{"compound": "Hf2N2O", "space_group": "I4/mmm", "method": "DFT-r2SCAN", "remark": "doubtful", "hole eff. mass (directional harmonic avg.) [m_e]": 0.601}
{"compound": "WTe2", "system": "sheet, +3% uniaxial strain along a shortest lattice vector", "method": "SCAN", "average electron effective mass [m_e]": 0.26}
{"compound": "Hf3VS8", "system": "sheet", "method": "DFT-PBE", "electronic DOS in a window of about ±0.2 eV centered on the Fermi energy [states/eV per atom]": 0.346, "spin polarization around the Fermi energy [%]": 98.16, "largest atomic spin magnetic moment [μ_B]": 0.990}
{"compound": "SnHf2Sr3O9", "space_group": "P-3m1", "method": "HSE06@PBE", "theoretical smallest direct gap [eV]": 6.334}
{"compound": "ordered Hf0.5Zr0.5O2", "space_group": "P-4m2", "system": "+3% strain along the [110] axis, no transverse cell relaxation", "method": "DFT-PBE", "mean nearest-neighbour (NN) spacing [angstrom]": 2.084, "shortest Zr–X distance (X in the first shell) [angstrom]": 2.089, "maximum first-shell Zr–neighbour separation r_max [angstrom]": 2.089}
{"compound": "Ga2CS", "space_group": "R3m", "system": "+2% strain along the [0001] axis, no transverse cell relaxation", "method": "MS2", "hole eff. mass (directional harmonic avg.) [m_e]": 0.283, "ΔE vs. the undeformed cell [meV per atom]": 2.213, "uniaxial stress (+ tensile, − compressive) [GPa]": 2.323}
{"compound": "Li2O", "space_group": "Pn-3m", "method": "DFT-PBE", "V/N [Å3/atom]": 12, "measured": "Li2O (Fm-3m): volume 8.19 Å³/atom (diffraction)"}
{"compound": "SnCuNi2", "space_group": "F-43m", "system": "6 GPa", "method": "PET-OMat-S (machine-learned potential)", "V/N [Å3/atom]": 13, "measured": "SnCuNi2 (Fm-3m) at ambient pressure: volume 13.05 Å³/atom (diffraction)"}
{"compound": "VWO5", "space_group": "Amm2", "method": "DFT (LDA)", "net magnetization [μB per atom]": 0.1}
{"compound": "TiSeTe", "system": "atomically thin sheet", "method": "revPBE", "electronic DOS in a window of about ±0.2 eV centered on the Fermi energy [states/eV per atom]": 0.410}
{"compound": "ordered Sc0.8In0.2N", "space_group": "R-3m", "system": "(0001) in-plane biaxial strain of -0.8%", "method": "SevenNet-0 (machine-learned potential)", "V/N [Å3/atom]": 12}
{"compound": "CoBiSbTe4", "system": "sheet", "method": "HSEsol", "largest atomic spin magnetic moment [μ_B]": 1.477}
{"compound": "CuAgCl2", "space_group": "P3m1", "method": "DFT (LDA)", "theoretical Eg [eV]": 0.4}
{"compound": "Ti3TaSi4", "space_group": "Pmmm", "system": "(001) in-plane biaxial strain of +4.5%", "method": "DFT-r2SCAN", "electronic DOS in a window of about ±0.2 eV centered on the Fermi energy [states/eV per atom]": 0.547, "ΔE vs. the undeformed cell [meV per atom]": 25.76, "avg. in-plane stress (+ = tension) [GPa]": 6.225}
{"compound": "InLiO2", "space_group": "P4/nmm", "system": "(001) in-plane biaxial strain of +1.5%", "method": "PBE+D3(BJ)", "strain perpendicular to the (001) plane [%]": -0.977}
{"compound": "B2NAs", "space_group": "P-6m2", "system": "lattice parameters set to B2NP values", "method": "r²SCAN+rVV10", "theoretical Eg [eV]": 0.0}
{"compound": "cubic ZrBaO3", "method": "HSE06@PBE", "theoretical Eg [eV]": 5.1, "measured": "band gap 5.3 eV (cubic perovskite)"}
{"compound": "LuPtBi", "space_group": "P4/nmm", "method": "optB86b-vdW", "remark": "doubtful: it includes the strain energy of another functional's geometry", "total energy with respect to the F-43m-ordered phase [meV per atom]": 228.0}
{"compound": "CaZn2", "space_group": "P6/mmm", "system": "+1% biaxial strain in the (0001) plane", "method": "DFT-r2SCAN", "V/N [Å3/atom]": 21}
{"compound": "AlIn5Sb6", "space_group": "Cm", "method": "r²SCAN+SOC", "remark": "doubtful: so small a gap may close between the k-points", "theoretical Eg [eV]": 0.1}
{"compound": "Mo3Ta2HfC6", "space_group": "Pm", "method": "PET-OMat-S (machine-learned potential)", "Voigt–Reuss–Hill shear modulus [GPa]": 143.2, "Young's modulus E in the Hill approximation [GPa]": 369.3}
{"compound": "ThNi2", "space_group": "P6/mmm", "method": "DFT-r2SCAN", "V/N [Å3/atom]": 18, "measured": "volume 17.47 Å³/atom (diffraction)"}
{"compound": "MgBr2", "space_group": "P-3m1", "system": "lattice parameters set to MgCl2 values", "method": "PBE+D3(BJ)", "remark": "without LO-TO splitting", "maximum zone-center phonon frequency (no LO-TO splitting) [1/cm]": 346}
{"compound": "L12 Zn3Nb", "method": "PET-OMAD-S (machine-learned potential)", "speed of sound (longitudinal, polycrystalline) [km s⁻¹]": 5.261, "aggregate shear-wave velocity VS [km s⁻¹]": 2.932, "θD from the mean sound velocity [K]": 397.9}